trigonal KMgBiI6 (space group P312), under an applied pressure of 3 GPa; SevenNet-0 (machine-learned potential); atomic volume 38.5 Å3/atom
rhombohedral AuSbO2 (space group R-3m), ε_biax = -3% in the (0001) plane; r2SCAN; atomic volume 16.7 Å3/atom
Zn2P2O7 (space group P21/c); r2SCAN; atomic volume 10.9 Å3/atom; vs lab value: Zn2P2O7 (C2/c): volume = 10.96 Å³/atom (diffraction)
orthorhombic Ru4Cu (space group Immm), ε_biax = +2.4% in the (001) plane; r2SCAN; atomic volume 13.7 Å3/atom
cubic LiNbIrAl (space group F-43m); PET-OMAD-S (machine-learned potential); atomic volume 14.3 Å3/atom
monoclinic BiSbSe3 (space group Cc); MACE-MPA-0 (machine-learned potential) (remark: doubtful: it relaxed to a cell whose proportions differ from the given one's by over 8%); atomic volume 31.2 Å3/atom
cubic CsFeO2 (space group Fd-3m); r2SCAN+rVV10 (remark: not the ground state); atomic volume 19.7 Å3/atom
tetragonal Mg4LaAl3 (space group P4/mmm); PBEsol; atomic volume 23.6 Å3/atom
rhombohedral Sb4SeS2 (space group R-3m); rev-vdW-DF2; atomic volume 26.7 Å3/atom
tetragonal MoFeIr2 (space group P4/mmm); HSE06; atomic volume 13.3 Å3/atom
Cd4Se2STe (space group Cm); Stillinger-Weber (force field); atomic volume 28.4 Å3/atom
trigonal SrSbAsO6 (space group P-31c); PBEsol; atomic volume 13.6 Å3/atom
rhombohedral Cu3AuS2 (space group R32), +1.5% [0001] uniaxial strain; r2SCAN; atomic volume 19.0 Å3/atom
trigonal Ta2VS2Se4 (space group P3m1); r2SCAN+rVV10 (remark: doubtful: the cells may be in different spin or electronic states, so their differences needn't come from the stated change); atomic volume 21.5 Å3/atom
tetragonal carbon disulfide (space group P4_2/mnm); rVV10; atomic volume 25.8 Å3/atom
tetragonal NbCoNiAl (space group P4/nmm); PBEsol; atomic volume 12.9 Å3/atom
orthorhombic ordered Si1.5Ge0.5C (space group C222); PBEsol; atomic volume 13.3 Å3/atom
cubic CoCuAs (space group F-43m); LDA; atomic volume 13.2 Å3/atom
cubic MgTiIrAl (space group F-43m); vdW-DF-cx; atomic volume 15.0 Å3/atom
1T-TaS2 (space group P-3m1); HSE06+D3(BJ); atomic volume 18.0 Å3/atom; vs lab value: TaS2 (Fmm2): volume = 35.06 Å³/atom (diffraction)
Cs2TiBr4I2 (space group Immm); BEEF-vdW; atomic volume 41.9 Å3/atom
trigonal SrCu2GeSb2 (space group P-3m1); r2SCAN+SOC; atomic volume 22.7 Å3/atom
tetragonal Ta2Cr (space group I4/mmm); r2SCAN; atomic volume 15.8 Å3/atom
tetragonal AgCdSbS4 (space group I-4); PBEsol; atomic volume 25.6 Å3/atom
SnTe (space group Pnma), +1% uniaxial strain along [010]; r2SCAN+rVV10; atomic volume 32.4 Å3/atom; vs lab value: unstrained SnTe (Fm-3m): volume = 31.11 Å³/atom (diffraction)
rhombohedral Gd2Rh3Al (space group R-3m); HSE06; atomic volume 17.9 Å3/atom
rhombohedral TmAgTe2 (space group R-3m); PBEsol; atomic volume 27.3 Å3/atom
monoclinic SnSi4O9 (space group C2); MACE-MPA-0 (machine-learned potential); atomic volume 11.5 Å3/atom
C20H14N4 (space group P-1), at 1.5 GPa; r2SCAN+D3(BJ); atomic volume 8.7 Å3/atom; vs lab value: C20H14N4 (P-1) at ambient pressure: volume = 10.10 Å³/atom (150 K, diffraction)
chalcopyrite AgAlS2 (space group I-42d), -1% biaxial strain in the (100) plane; PBEsol; atomic volume 20.6 Å3/atom; vs lab value: unstrained AgAlS2 (I-42d): volume = 20.80 Å³/atom (diffraction)
V4CoSe8 (space group C2/m); r2SCAN; atomic volume 19.4 Å3/atom
monoclinic ordered Ga0.5Al0.5P (space group C2/m); SG4; atomic volume 20.4 Å3/atom